Calculated properties

orthorhombic CuCeCaO$_{4}$ in Aem2, no. 39 was studied in SCAN (remark: doubtful: it includes the strain energy of another functional's geometry), where its formation energy equals -2.67 eV per atom.

Within PW91, Sn4PbSi3 in Pmm2 (on the lattice of Sn4GeSi3) is found to have a density of states within about 0.2 eV of the Fermi level of 0.095 states/eV per atom.

Experiment gives unstrained Ti2O3 (R-3c) a = 5.148, c = 13.636 Å (298 K). Within DFT-PBE, corundum-type titanium(III) oxide in R$\bar{3}$c, no. 167 (under uniaxial strain of +0.5% in the [11$\bar{2}$0] direction) (remark: doubtful: the cell may not be fully relaxed) is found to have a lattice constant c of 13.98 Å, a shortest distance from O to its first shell of neighbours of 2.021 Å, a longest distance from O to its first shell of neighbours of 2.081 Å and a mean transverse strain of -0.183 %.

Within PET-OMat-S (machine-learned potential), orthorhombic InAg$_{5}$ in Pmm2, no. 25 (remark: without LO-TO splitting) is found to have a highest zone-center phonon of 156 cm⁻¹.